First-principles data

Formula & Symmetry & Case & lab value & Theory & Remark & Result \\
\hline
alpha-Sr$_{2}$VO$_{4}$ & I4/mmm, No. 139 & (0 0 1)-oriented surface, film 12.6 angstroms in thickness & - & r2SCAN+rVV10 & - & net magnetic moment μ 0.14 Bohr magnetons per atom \\
In2GaAl2P5 & R3m & (11-20) surface, 8.0 Å film & - & r²SCAN & - & calculated min. direct gap 1.929 eV \\
H3OF & Pnma & sheet, 1 layer & - & PBE+D3(BJ) & - & E$_{vac}$ − E$_{CBM}$ 1.74 eV \\
bcc Fe & Im-3m & (110) surface, 7.9 Å film & - & RPBE & - & density of states within about 0.2 eV of the Fermi energy 1.173 states/eV per atom; electron spin polarization in an energy window around E$_{F}$ 10.95 %; highest spin moment of any atom 2.525 μ_B \\
Fe$_{2}$CoPt$_{2}$Ni$_{3}$ & C2/m, No. 12 & - & - & PBE & - & mean bond length at the Ni site for 12-fold coordination 2.609 Å \\
InBi & P63/mmc & - & InBi (P4/nmm): volume = 29.88 Å³/atom (diffraction) & PET-MAD-S 1.6 (machine-learned potential) & doubtful: it relaxed to a cell whose proportions differ from the given one's by over 8% & volume per atom 31.3 A^3/atom \\
Si$_{2}$GeSn & R3m, No. 160 & - & - & HSE06 & - & calculated min. direct gap 0.668 eV \\
HgZnSSe & P3m1, No. 156 & (11-20)-oriented surface, film 6.0 angstroms in thickness & - & PET-MAD-S 1.6 (machine-learned potential) & - & E$_{surf}$ 0.23 J/m^2 \\
barite-type KO$_{4}$Cl & - & (0 0 1)-oriented surface, film 7.3 angstroms in thickness & bulk KO4Cl (Pnma): band gap = 6.0 eV (approximate value) & PBEsol & - & calculated min. direct gap 5.752 eV \\
RhCuAg2 & Cmmm & - & - & LDA & doubtful: it includes the strain energy of another functional's geometry & formation energy from the elements 0.21 eV per atom \\
ScTe$_{2}$Sb$_{3}$Se & R3m, No. 160 & (11-20)-oriented surface, film 8.3 angstroms in thickness & - & PBE & - & E$_{vac}$ − E$_{CBM}$ 4.18 eV \\
Al$_{5}$PAs$_{4}$ & P1, No. 1 & neutral As self-interstitial, 30-atom simulation cell & - & PBE & - & max. displacement of host atoms 1.454 Å \\
TiCd & P4/nmm, No. 129 & (1 0 0)-oriented surface, film 8.6 angstroms in thickness & - & PBEsol & - & nearest-neighbor distance averaged over all atoms 2.762 Å; height difference between the highest and lowest nuclei in the film 6.841 Å; minimum distance between any two atoms 2.654 Å \\
copper gallium sulfide (CuGaS$_{2}$) & Pmn2$_{1}$, No. 31 & - & CuGaS2 (I-42d): volume = 18.75 Å³/atom (diffraction) & PET-MAD-S 1.6 (machine-learned potential) & - & volume per atom 18.8 A^3/atom \\
In2ScN3 & Cmc21 & - & - & PBE & - & formation energy from the elements -0.46 eV per atom \\
Ru$_{2}$Al$_{3}$ & I4/mmm, No. 139 & (0 0 1)-oriented surface, film 21.4 angstroms in thickness & - & MACE-MPA-0 (machine-learned potential) & - & E$_{surf}$ 1.45 J/m^2 \\
Ge$_{2}$BiSbTe$_{5}$ & Cm, No. 8 & (0 1 0)-oriented surface, film 9.1 angstroms in thickness & - & PBEsol & - & E$_{surf}$ 0.27 J/m^2 \\
Si4Ge3C & P-43m & Al substituting for Si, 1 in 16 & - & PBE & - & substitutional energy -0.04 eV \\
beta-Sn3N4 & P63/m & (0001) surface, 6.9 Å film & - & r²SCAN & - & E$_{vac}$ − E$_{CBM}$ 5.04 eV \\
triiron silicide (Fe$_{3}$Si) & Pm-3m, No. 221 & (1 1 1)-oriented surface, film 6.2 angstroms in thickness & - & PBE & doubtful & density of states within about 0.2 eV of the Fermi energy 0.665 states/eV per atom; electron spin polarization in an energy window around E$_{F}$ -14.54 % \\
Li$_{4}$NF & I4$_{1}$/a, No. 88 & neutral N vacancy, 24-atom simulation cell & - & r²SCAN & - & total spin moment per cell 1 μ_B; highest spin moment of any atom 0.029 μ_B \\
NbSiC$_{2}$ & P3m1, No. 156 & Zr-for-Nb substitution (site 2 of 3), substituted fraction x = 1/9 & - & PBE & - & density of states within about 0.4 eV of the Fermi energy 0.351 states/eV per atom \\
gallium selenide (GaSe) & - & 2D sheet, biaxially strained in-plane by +2% & - & PBE+D3 & - & E$_{vac}$ − E$_{CBM}$ 4.13 eV \\
Al2PSb & R3m & (11-20) surface, 8.3 Å film & - & HSE06@PBE & - & ionization potential 5.43 eV \\
MnFe$_{2}$Co & Imm2, No. 44 & (0 1 0)-oriented surface, film 4.0 angstroms in thickness & - & PBE & doubtful & density of states within about 0.2 eV of the Fermi energy 1.094 states/eV per atom; electron spin polarization in an energy window around E$_{F}$ -36.12 % \\
Al$_{3}$As$_{2}$P & P3m1, No. 156 & Fe-for-Al substitution (next to 3 As and 1 P), substituted fraction x = 1/12 & - & SCAN & - & total spin moment per cell 5 μ_B; highest spin moment of any atom 3.519 μ_B \\
Ta$_{2}$NbGe$_{6}$ & C222, No. 21 & (0 0 1)-oriented surface, film 6.8 angstroms in thickness & - & PBEsol & - & E$_{surf}$ 2.11 J/m^2 \\
Sn$_{2}$PtS$_{3}$Se$_{3}$ & Cm, No. 8 & 2D sheet, 1L & - & rVV10 & - & nearest-neighbor distance averaged over all atoms 2.567 Å; thickness between the outermost atoms 3.280 Å; lattice parameter a 3.761 Å; unit-cell edge length b 19.45 Å \\
Pb$_{3}$Si$_{2}$C & I-4m2, No. 119 & - & - & r²SCAN & - & lattice parameter a 4.181 Å; lattice parameter c 17.87 Å \\
B20 cobalt monosilicide & P2$_{1}$3, No. 198 & neutral Si vacancy, 32-atom simulation cell & - & PBEsol & doubtful: the moment doesn't fit the electron count, so bands are partly filled on this k-mesh & total spin moment per cell 3.432 μ_B; highest spin moment of any atom 0.341 μ_B \\
CdMgZn$_{3}$O$_{5}$ & Cm, No. 8 & - & - & PBE & - & volume per atom 13.1 A^3/atom \\
Si3GeO8 & P3 & - & - & PBEsol & - & volume per atom 15.7 A^3/atom \\